Computed values

1. MgSe (magnesium selenide) in Pm3̄n, #223: r²SCAN+rVV10 shear modulus 9.4 GPa, Young modulus 26.2 GPa, Poisson ratio (ν) 0.39, ρ_calc 2.67 g/cm^3, bulk modulus 40.0 GPa, universal anisotropy 3.1 [measured: MgSe (Fm-3m): bulk modulus 62.8 GPa (powder, energy-dispersive X-ray diffraction under pressure); MgSe (rock salt, Fm-3m): density 4.21 g/cm³]